Computed values

Crystal; Symmetry; Case; observed; Theory; Remark; Result
Cr2W; Fd-3m, #227; neutral missing tungsten atom, 24-site supercell; -; hybrid DFT (HSE06); -; DOS near EF (about ±0.4 eV) 0.648 states/eV per atom
AlGa2Sb3; P63mc, #186; (10-10) face, 3.7 Å thick layer; -; DFT (r2SCAN); -; valence band maximum below the vacuum level 5.26 eV
ZnCd3S2Se2; Amm2, #38; (010) face, 5.3 Å thick layer; -; TASK; -; computed electronic band gap 2.28 eV
Zn2CdSTe2; I-4m2, #119; -; -; Stillinger-Weber (force field); -; "elastic stiffness c44 31.22 GPa; VRH Poisson's ratio 0.327; speed of sound (longitudinal, polycrystalline) 4.191 km/s; transverse acoustic velocity vT in polycrystalline form 2.124 km/s; Debye temperature from elastic constants 236.4 K"
Al3AgAs2Te2; P-4m2, #115; -; -; DFT (r2SCAN); -; atomic volume 26.6 Å^3/atom
GeS2; Fdd2; Bi substituting for Ge (site 1 of 2), 1 in 12; -; WC; -; "net spin magnetisation per cell 1 Bohr magnetons; largest on-site spin moment 0.168 Bohr magnetons"
ZnCd3Te4; Pmc21, #26; neutral missing tellurium atom (site 1 of 4), 32-atom host supercell, chemical potentials taken from the elemental phases; -; vdW-DF3-opt1; doubtful: it includes the strain energy of another functional's geometry; defect formation energy 2.45 eV
YCoSi; P4/nmm; neutral Si-on-Co antisite, 24-atom cell; -; DFT (r2SCAN); -; "DOS near EF (about ±0.4 eV) 0.568 states/eV per atom; spin polarization near EF 3.52 %; net spin magnetisation per cell 0.570 Bohr magnetons; largest on-site spin moment 0.671 Bohr magnetons"
Ag2B2S3Se; C2, #5; arsenic-on-sulfur substitution (site 2 of 2), 1 in every 12 substituted; -; DFT (PBEsol); doubtful: the moment doesn't fit the electron count, so bands are partly filled on this k-mesh; "computed largest energy gap near the Fermi level 1.092 eV; computed gap between the highest occupied and lowest unoccupied levels 0.000 eV"
sodium tin bromide (NaSnBr3); Cmc21, #36; atomically thin sheet, 2L; -; hybrid DFT (HSE06); -; computed electronic band gap 3.05 eV
mercury chromite (HgCr2O4); I41/amd, #141; -; HgCr2O4 (Fd-3m): ordered moment 1.74 μB (for Cr, assuming a single magnetic phase, at a low temperature, by neutron diffraction, on a polycrystal); DFT (r2SCAN); -; largest on-site spin moment 2.432 Bohr magnetons
Cs2HgTe2; Ibam; -; -; PBEsol+D3; doubtful: it includes the strain energy of another functional's geometry; formation energy from the elements -0.90 eV atom⁻¹
orthorhombic perovskite zinc metagermanate; -; (100) face, 5.1 Å thick layer; -; HSE12s; -; computed electronic band gap 3.50 eV
rutile iridium oxide; -; -; a = 4.5, c = 3.15 Å (C4 (rutile) type); DFT (r2SCAN); -; "unit-cell parameter a 4.508 Å; lattice constant c 3.177 Å"
Ru3TiSc2Si3; Cm, #8; -; -; AM05; -; DOS near EF (about ±0.4 eV) 0.445 states/eV per atom
Ag2Au6InSb; C2; -; -; hybrid DFT (HSE06); -; formation energy from the elements -0.06 eV atom⁻¹